montroydite (HgO) (Pnma) by r2SCAN+D3(BJ) (remark: without LO-TO splitting) -> maximum zone-center phonon frequency (no LO-TO splitting) 592 cm-1
C3GeSi4 (Pmm2) by r2SCAN (remark: without LO-TO splitting) -> maximum zone-center phonon frequency (no LO-TO splitting) 796 cm-1
D03 Fe3Ga, sheared by +2.25% between the [001] and [110] axes by PBEsol (remark: without LO-TO splitting) -> maximum zone-center phonon frequency (no LO-TO splitting) 298 cm-1
BrSbTe (P3m1), in the unit cell of TeAsBr by r2SCAN+D3(BJ) (remark: without LO-TO splitting) -> maximum zone-center phonon frequency (no LO-TO splitting) 220 cm-1
At2HLu (P63/mmc) by HSE06+D3 (remark: without LO-TO splitting) -> maximum zone-center phonon frequency (no LO-TO splitting) 858 cm-1
CMoNNb (P21/m) by PET-OMat-S (machine-learned potential) (remark: without LO-TO splitting) -> maximum zone-center phonon frequency (no LO-TO splitting) 686 cm-1
NbSi2Zr (P21/m) by HSE06 (remark: without LO-TO splitting) -> maximum zone-center phonon frequency (no LO-TO splitting) 435 cm-1
CdZn3Se2Te2 (R3m), +1.5% uniaxial strain along [11-20] by PBEsol (remark: without LO-TO splitting) -> maximum zone-center phonon frequency (no LO-TO splitting) 221 cm-1
B2PSb (R3m) by MACE-MPA-0 (machine-learned potential) (remark: without LO-TO splitting) -> maximum zone-center phonon frequency (no LO-TO splitting) 563 cm-1
BiNaSTe (R3m) by r2SCAN (remark: without LO-TO splitting) -> maximum zone-center phonon frequency (no LO-TO splitting) 201 cm-1
Ag2SnTe3 (Cmc21) by PBEsol (remark: without LO-TO splitting) -> maximum zone-center phonon frequency (no LO-TO splitting) 188 cm-1
half-Heusler GePdTi by HSE06 (remark: without LO-TO splitting) -> maximum zone-center phonon frequency (no LO-TO splitting) 251 cm-1
BaCaFeO5Sr (Imm2) by PBEsol (remark: without LO-TO splitting) -> maximum zone-center phonon frequency (no LO-TO splitting) 574 cm-1
Mo2STe3 (P-3m1) by rVV10 (remark: without LO-TO splitting) -> maximum zone-center phonon frequency (no LO-TO splitting) 370 cm-1
zinc-blende InP (F-43m), +1.8% shear strain between [001] and [110] by Vashishta (force field) (remark: without LO-TO splitting) -> maximum zone-center phonon frequency (no LO-TO splitting) 322 cm-1; vs experimental value: unstrained InP (zinc blende, F-43m): highest zone-centre phonon 305 cm⁻¹ (single crystal, 300 K, Raman scattering)
Be2Cd3SeTe4 (I-4m2) by r2SCAN (remark: without LO-TO splitting) -> maximum zone-center phonon frequency (no LO-TO splitting) 455 cm-1
MgBe2N2 (P-3m1) by r2SCAN (remark: without LO-TO splitting) -> maximum zone-center phonon frequency (no LO-TO splitting) 806 cm-1
Ga2N5Y3 (R3m) by MACE-MPA-0 (machine-learned potential) (remark: without LO-TO splitting) -> maximum zone-center phonon frequency (no LO-TO splitting) 591 cm-1
Cl4K2Ni (P4/mmm) by PET-OMAD-S (machine-learned potential) (remark: without LO-TO splitting) -> maximum zone-center phonon frequency (no LO-TO splitting) 365 cm-1
1T-HfSe2 (P-3m1) by rVV10 (remark: without LO-TO splitting) -> maximum zone-center phonon frequency (no LO-TO splitting) 206 cm-1
LaH2I (R-3m) by PET-OMAD-S+D3(BJ) (machine-learned potential) (remark: without LO-TO splitting) -> maximum zone-center phonon frequency (no LO-TO splitting) 1001 cm-1
Cs4CuO2RbS (P4/mmm) by MACE-MPA-0 (machine-learned potential) (remark: without LO-TO splitting) -> maximum zone-center phonon frequency (no LO-TO splitting) 607 cm-1
N2Ta3Ti (P3m1) by PBEsol (remark: without LO-TO splitting) -> maximum zone-center phonon frequency (no LO-TO splitting) 601 cm-1
HgSc8ZnZr2 (I4/mmm) by r2SCAN (remark: without LO-TO splitting) -> maximum zone-center phonon frequency (no LO-TO splitting) 222 cm-1
AgNi2PdSn2 (Cmmm), biaxially strained by +2.4% in the (100) plane by r2SCAN (remark: without LO-TO splitting) -> maximum zone-center phonon frequency (no LO-TO splitting) 228 cm-1
Ti2RuZn (P4/mmm), -1% uniaxial strain along [001] by HSE06 (remark: without LO-TO splitting) -> maximum zone-center phonon frequency (no LO-TO splitting) 321 cm-1
Ga6InP7 (R3m), at 4 GPa by r2SCAN (remark: without LO-TO splitting) -> maximum zone-center phonon frequency (no LO-TO splitting) 412 cm-1
BeCdSSe (P3m1) by PBEsol (remark: without LO-TO splitting) -> maximum zone-center phonon frequency (no LO-TO splitting) 614 cm-1
Ag2MgS4Si (I-42m) by PBEsol (remark: without LO-TO splitting) -> maximum zone-center phonon frequency (no LO-TO splitting) 496 cm-1
InN2Sc (C2/m) by MACE-MPA-0 (machine-learned potential) (remark: without LO-TO splitting) -> maximum zone-center phonon frequency (no LO-TO splitting) 541 cm-1
CsKNa2Te2 (P-3m1) by PBEsol (remark: without LO-TO splitting) -> maximum zone-center phonon frequency (no LO-TO splitting) 172 cm-1
CaLaCoGa (F-43m) by HSE06 (remark: not the ground state; without LO-TO splitting) -> maximum zone-center phonon frequency (no LO-TO splitting) 181 cm-1